Calculated properties

- cubic MgRhNiIn (F-43m): vdW-DF3-opt2 electronic DOS in a window of about ±0.4 eV centered on the Fermi energy 0.449 states/eV per atom
- monoclinic Rb2TcCl2I4(110) (C2/m), d_slab = 6.1 Å: r²SCAN nearest-neighbor distance averaged over all atoms 2.751 Å, slab thickness d between the centres of the outermost atoms 3.624 Å, minimum nearest-neighbour distance 2.350 Å
- monoclinic SrGeSe3(001) (C2/m), d_slab = 4.7 Å: r²SCAN theoretical smallest valence-to-conduction band gap at the same k-point 2.420 eV
- CaZrFe4Si4 (P4/mmm), Zn substituting for Si (5-fold site), 1 in 16: GGA-PBEsol (remark: doubtful: the run may have ended in a false, metastable or unconverged electronic or spin state) near-EF spin polarization -31.94 %, total magnetic moment per cell 10.68 Bohr magnetons, highest spin moment of any atom 1.430 Bohr magnetons
- tetragonal Co4Pt5Ni (P4/mmm), Mn_Co (site 2 of 2), 25% Mn-doped: HISS electronic DOS in a window of about ±0.4 eV centered on the Fermi energy 0.317 states/eV per atom, near-EF spin polarization -34.03 %, total magnetic moment per cell 13.9 Bohr magnetons, highest spin moment of any atom 4.393 Bohr magnetons
- cubic zinc telluride(110), d_slab = 4.3 Å: GGA-PBEsol theoretical smallest valence-to-conduction band gap at the same k-point 2.344 eV; vs measured: bulk ZnTe (F-43m): band gap 2.26 eV (298 K)
- HP3-silicon disulfide, Se_Si, site fraction 1/8: r²SCAN energy of substitution 4.3 eV
- monoclinic Hf2TiGeO8 (P2), neutral Ti_i, 36-atom simulation cell: vdW-DF-C09 theoretical maximum bandgap in the neighbourhood of the Fermi energy 1.578 eV, theoretical energy gap between occupied and unoccupied states 0.321 eV
- chalcopyrite cadmium silicon phosphide(110), d_slab = 10.0 Å: r²SCAN electron affinity (EA) 4.4 eV
- tetragonal ordered Mg0.8Zn0.2In(101) (P4/mmm), d_slab = 12.6 Å: r²SCAN (remark: doubtful) electronic DOS in a window of about ±0.2 eV centered on the Fermi energy 0.375 states/eV per atom
- orthorhombic Mn2ZrWO8(010) (Cmmm), d_slab = 10.5 Å: optB88-vdW (remark: not the ground state) ionisation energy 5.9 eV
- Zr4InTe8 (R-3m), neutral In-on-Te antisite (3-fold site), 26-atom cell, from the pure elements: r²SCAN E_form 2.9 eV
- orthorhombic Ba3Pb5(110) (Cmcm), d_slab = 14.0 Å: HSE (remark: doubtful: it includes the strain energy of another functional's geometry) surface formation energy 0.4 J m-2
- rhombohedral CoPt3 (R-3m): GGA-PBEsol net spin moment 0.7 μB/atom; vs measured: Co0.25Pt0.75 (Pm-3m): saturation moment per atom 0.61 μB
- Zr3PtCu2Al3 (P-62m), (10-10) surface, 22.7 Å film: GGA-PBEsol electronic DOS in a window of about ±0.2 eV centered on the Fermi energy 0.657 states/eV per atom
- monoclinic CaPtAl4 (P21/m), Pb_Al (4-fold site), site fraction 1/16: r2SCAN+SOC electronic DOS in a window of about ±0.4 eV centered on the Fermi energy 0.289 states/eV per atom
- Sn4PtS10 (P-3m1), neutral Pt-on-Sn antisite (site 2 of 2), 45-atom cell: rVV10 theoretical maximum bandgap in the neighbourhood of the Fermi energy 0.594 eV, theoretical energy gap between occupied and unoccupied states 0.594 eV
- tetragonal MgLa2Ni4Sb3 (P-4m2), neutral Mg_Sb (5-fold site), 30-atom simulation cell: LDA electronic DOS in a window of about ±0.4 eV centered on the Fermi energy 0.621 states/eV per atom
- hexagonal zirconium monoxide(10-10), d_slab = 7.6 Å: r²SCAN electronic DOS in a window of about ±0.2 eV centered on the Fermi energy 0.534 states/eV per atom
- A15 V3Pd: SCAN+rVV10 electronic DOS in a window of about ±0.4 eV centered on the Fermi energy 1.235 states/eV per atom
- orthorhombic Zr2TiNi4Ge4 (Immm): r²SCAN formation energy from the elements -0.7 eV atom⁻¹
- Fe2Pd8Ag, slab cut parallel to the (100) plane, approximately 13 Å thick, indexed in the ordered unit cell, with Mn on the outermost Fe sites: HSE work function 4.2 eV
- chalcopyrite In0.5Ga0.5Sb(110), d_slab = 11.2 Å: r²SCAN surface formation energy 0.5 J m-2
- tetragonal Sc2Ti2Ge2N (I4/mmm): r²SCAN theoretical bandgap energy 0.0 eV
- rhombohedral ordered Ba0.5Sr0.25Ca0.25(11-20) (R3m), d_slab = 4.2 Å: r²SCAN (remark: doubtful: the cells may differ in a second way, such as a distortion that only some of them made, so their differences needn't come from the stated change) electronic DOS in a window of about ±0.2 eV centered on the Fermi energy 2.053 states/eV per atom
- tetragonal Rh5Ni2 (I4/mmm), neutral V_Rh (site 2 of 3), 35-atom simulation cell: r2SCAN+rVV10 electronic DOS in a window of about ±0.4 eV centered on the Fermi energy 1.310 states/eV per atom, near-EF spin polarization -16.34 %, total magnetic moment per cell 13.03 Bohr magnetons, highest spin moment of any atom 0.932 Bohr magnetons
- HfPtS2Se2 (P3m1), neutral Pt vacancy, 24-atom cell: M06-SX theoretical maximum bandgap in the neighbourhood of the Fermi energy 1.106 eV, theoretical energy gap between occupied and unoccupied states 1.106 eV
- Cr3Ni3C2N2 (Cm): GGA-PBEsol calculated density 7.515 g/cm³, nearest-neighbor distance averaged over all atoms 1.948 Å, lattice parameter a 9.306 Å, cell length b 2.699 Å, c lattice constant 6.759 Å, β angle of the conventional unit cell 90.21 deg
- trigonal silver aluminum sulfide (AgAlS2) (P3m1), Pt_Al, site fraction 1/9: LDA (remark: doubtful: it includes the strain energy of another functional's geometry) energy of substitution 2.6 eV
- monoclinic InSb5Se4Te5 (Cm): HSE06+D3 volume per atom 30 Å^3/atom
- monoclinic SnGeBi4Se8 (Cm), 2D slab, 2-layer slab: LDA energy of cleavage 0.3 J m-2
- Ag2CdGeS4 (Pmn21), Bi substituting for Ge, 1 in 4: HSE lattice parameter a 7.955 Å, cell length b 7.184 Å, c lattice constant 6.715 Å, mean dopant-site bond length (CN = 4) 2.578 Å, per-atom volume change ΔV/V0 3.034 %